Q: What does PBE give for HfSn$_{3}$O$_{8}$ in No. 10 (under biaxial strain of -1.2% in the (001) plane)?
A: The volume is 12.6 Å³ per atom.

Q: What does PBEsol give for PbSrHf$_{2}$O$_{6}$ in No. 225?
A: The volume is 13.9 Å³ per atom.

Task: estimate the r2SCAN result for NaPt$_{3}$B in No. 191.
Answer: volume 14.8 Å³ per atom
As measured, NaPt3B (P6/mmm) has a volume of 14.67 Å³/atom (diffraction).

Task: estimate the PBEsol result for BaPb$_{3}$ in No. 166 (under biaxial strain of -0.75% in the (0001) plane).
Answer: volume 32.3 Å³ per atom

Task: estimate the PBE result for CdZnGe$_{2}$O$_{6}$ in No. 146.
Answer: volume 11.2 Å³ per atom

Task: estimate the PBE result for α-FeSi$_{2}$ (+1.5% [100] uniaxial strain).
Answer: volume 12.8 Å³ per atom
Experiment gives unstrained FeSi2 (P4/mmm) a volume of 12.88 Å³/atom (diffraction).

Task: estimate the PBE result for FePt2Ni in P4/mmm (+2% biaxial strain in the (110) plane).
Answer: volume 14.1 Å³ per atom

Task: estimate the GFN1-xTB (tight binding) result for Ir$_{7}$Pt in No. 65.
Answer: volume 15.6 Å³ per atom

Q: What does r2SCAN give for ordered Ga$_{0.25}$Al$_{0.75}$N in No. 1 (ordered, space group Cm, 42% unlike pairs)?
A: The volume is 10.6 Å³ per atom.

Q: What does SevenNet-l3i5 (machine-learned potential) give for CaHfO$_{2}$S in No. 123?
A: The volume is 17.2 Å³ per atom.

Q: What does MACE-MPA-0+D3(BJ) (machine-learned potential) give for ZrPtS$_{4}$ in No. 10?
A: The volume is 20.3 Å³ per atom.

Task: estimate the PET-OMat-S (machine-learned potential) result for TiNb$_{2}$TaC$_{4}$ in No. 10 (under biaxial strain of +2.4% in the (100) plane).
Answer: volume 11.4 Å³ per atom

Q: What does r²SCAN+D4 give for AgBiO$_{2}$ in No. 166?
A: The volume is 18.2 Å³ per atom.

Q: What does SevenNet-0 (machine-learned potential) give for HfGe$_{2}$SiO$_{8}$ in No. 6 (under biaxial strain of -1.6% in the (001) plane)?
A: The volume is 9.9 Å³ per atom.

Task: estimate the PBEsol result for Cu$_{3}$Mn in No. 47.
Answer: volume 11.8 Å³ per atom

Q: What does PBEsol give for ordered Ge$_{0.5}$Si$_{0.5}$O$_{2}$ in No. 46?
A: The volume is 20.6 Å³ per atom.

Q: What does GFN1-xTB (tight binding) give for Si3Ge in P3m1 (at 1.5 GPa)?
A: The volume is 22.2 Å³ per atom.

Task: estimate the PET-MAD-S 1.6 (machine-learned potential) result for Li$_{3}$Au in No. 225.
Answer: volume 15.3 Å³ per atom
As measured, it has a volume of 15.64 Å³/atom (diffraction).

Task: estimate the PET-OMAD-S (machine-learned potential) result for SnSi4Ge5 in R3m (-1.6% uniaxial strain along [0001]).
Answer: volume 22.4 Å³ per atom

Q: What does LDA give for V$_{2}$TaNbO$_{8}$ in No. 12 (under biaxial strain of -3% in the (100) plane)?
A: The volume is 10.3 Å³ per atom.

Q: What does SevenNet-l3i5 (machine-learned potential) give for GeSi$_{2}$O$_{6}$ in No. 5?
A: The volume is 13.7 Å³ per atom.

Q: What does PBEsol give for Hg6SeS2Te3 in P31m?
A: The volume is 30.4 Å³ per atom.

Task: estimate the r2SCAN result for Th$_{3}$Al$_{2}$ in No. 127 (under biaxial strain of +3% in the (001) plane).
Answer: volume 28.4 Å³ per atom

Task: estimate the PET-MAD-S 1.6 (machine-learned potential) result for WC-type NbN in No. 187 (under biaxial strain of +1% in the (0001) plane).
Answer: volume 11.1 Å³ per atom
Experiment gives unstrained NbN (P-6m2) a volume of 10.44 Å³/atom (diffraction).

Q: What does PW91 give for TaW$_{4}$Ti$_{3}$ in No. 65?
A: The volume is 16.5 Å³ per atom.

Task: estimate the PBEsol result for BaSrTi$_{2}$O$_{6}$ in No. 225.
Answer: volume 12.2 Å³ per atom

Q: What does PET-MAD-S 1.6 (machine-learned potential) give for HfTa$_{2}$Ge$_{6}$ in No. 21 (under biaxial strain of -1% in the (100) plane)?
A: The volume is 16.2 Å³ per atom.

Task: estimate the PBE result for AuCuSn2 in P-6m2 (+0.8% biaxial strain in the (0001) plane).
Answer: volume 21.8 Å³ per atom

Task: estimate the PBE result for half-Heusler GdNiSb.
Answer: volume 21.9 Å³ per atom

Task: estimate the LDA result for hexagonal GaTe in P63/mmc.
Answer: volume 29.3 Å³ per atom
In experiments on GaTe (C2/m), the volume is 29.94 Å³/atom (diffraction).

Task: estimate the MACE-MPA-0+D3(BJ) (machine-learned potential) result for ordered Hf$_{0.5}$Ti$_{0.5}$I$_{4}$ in No. 5.
Answer: volume 38.5 Å³ per atom

Q: What does MACE-MPA-0+D3(BJ) (machine-learned potential) give for HfPtS4 in P2/m (+2% uniaxial strain along [100])?
A: The volume is 20.2 Å³ per atom.